Calculated properties

Calculations on ZnAlNO (space group #29) with SevenNet-l3i5 (machine-learned potential) (remark: without LO-TO splitting) yield an ω_max(Γ) of 749 cm⁻¹.
With BEEF-vdW, we obtain for CrB-type CaSi (remark: without LO-TO splitting) an ω_max(Γ) of 366 cm⁻¹. Experiment gives CaSi (Cmcm) a highest zone-centre phonon of 355.9 cm⁻¹ (film, micro-Raman at room temperature).